First-principles data

TaPt3S2Se6 [No. 6], (010) biaxial strain, ε = -1% by PBE+D3(BJ) -> lattice constant a 8.147 Å, lattice constant b 3.630 Å, lattice constant c 8.178 Å, density 9.040 g/cm³, mean distance to the nearest neighbour 2.457 Å, shortest distance from Se to its first shell of neighbours 2.474 Å
CdZrBi2 [No. 166] by LDA -> density of states within about 0.2 eV of the Fermi level 0.475 states/eV per atom, mean Fermi velocity 6.261 10⁵ m/s
orthorhombic perovskite potassium metaniobate, uniaxially strained by -2% along [100] by HSE06@PBE -> calculated band gap 4.2 eV
CdZnO2 [R3m] by PBEsol -> lattice constant a 3.366 Å, lattice constant c 17.02 Å, density 6.258 g/cm³, mean distance to the nearest neighbour 2.018 Å, shortest distance from O to its first shell of neighbours 1.937 Å, longest distance from O to its first shell of neighbours 2.192 Å
TaNbWC3 [No. 156] by PET-OMAD-S (machine-learned potential) -> lowest optical phonon at the zone centre (negative if imaginary) 65.36 cm⁻¹
CdZnMn4O8 [F222], -1.5% biaxial strain in the (001) plane by MACE-MPA-0 (machine-learned potential) (remark: doubtful) -> volume 12 Å³/atom
LaLuAl2O6 [No. 121] by PBE+D3(BJ) (remark: doubtful: it includes the strain energy of another functional's geometry) -> formation energy -3.4 eV/atom
InGaAlP3 [No. 156] by PBE -> lowest optical phonon at the zone centre (negative if imaginary) 59.74 cm⁻¹
Cr2HF [P-4m2] by PBEsol (remark: not the ground state) -> volume 10 Å³/atom
monoclinic lanthanum orthoborate, uniaxially strained by -1% along [001] by PBE -> mean electron effective mass 2.77 m_e
TlGaSSe, two-dimensional structure by PBE (remark: doubtful) -> electron affinity 4.9 eV
Cu2InGaO4 [P-3m1] by SevenNet-0+D3(BJ) (machine-learned potential) -> formation energy -1.2 eV/atom
Sc3AlO6 [No. 155] by SevenNet-l3i5 (machine-learned potential) -> lowest optical phonon at the zone centre (negative if imaginary) 144.1 cm⁻¹
Cd3ZnTe4 [No. 215] by AM05 -> calculated band gap 0.6 eV
BiSc2InN4 [No. 123] by SevenNet-0 (machine-learned potential) -> shear modulus (Hill average) 81.21 GPa, Young's modulus (Hill average) 211.1 GPa, elastic constant C11 301.1 GPa, elastic constant C12 94.60 GPa, elastic constant C13 118.3 GPa, elastic constant C33 318.6 GPa
germanium (Ge) [No. 194] by PET-OMAD-S (machine-learned potential) -> volume 18 Å³/atom; vs experimental value: Ge (Fd-3m): volume = 22.64 Å³/atom (298 K, diffraction)
MgSnO3 [Pm-3m] by PBE -> shear modulus (Hill average) 69.38 GPa, Young's modulus (Hill average) 180.9 GPa, elastic constant C11 294.6 GPa, elastic constant C12 83.49 GPa, elastic constant C44 52.06 GPa
BaCaO2 [No. 123], cell parameters taken from BaSrO2 by PBE -> calculated band gap 2.3 eV
K2TaNbO6 [No. 225] by PBEsol -> density 5.864 g/cm³, mean distance to the nearest neighbour 2.158 Å, lattice constant a 7.976 Å, mean distance from the K site to its 3 nearest neighbours 2.820 Å
Ni3Fe [No. 139] by PBEsol -> formation energy -0.1 eV/atom
Zn4Te2SSe [No. 38], under an applied pressure of 6 GPa by PBE+D3 -> volume 23 Å³/atom
Rh2NiCu [Cm] by PET-OMat-S (machine-learned potential) -> shear modulus (Hill average) 71.78 GPa, Young's modulus (Hill average) 191.5 GPa, Poisson's ratio (Hill average) 0.334, longitudinal speed of sound in a polycrystal 5.210 km/s, transverse speed of sound in a polycrystal 2.601 km/s, elastic Debye temperature 371.1 K
Ba2HfTiO6 [Pmm2] by PBEsol -> volume 14 Å³/atom
rubidium fluoride (RbF), two-dimensional structure by r2SCAN -> calculated band gap 5.6 eV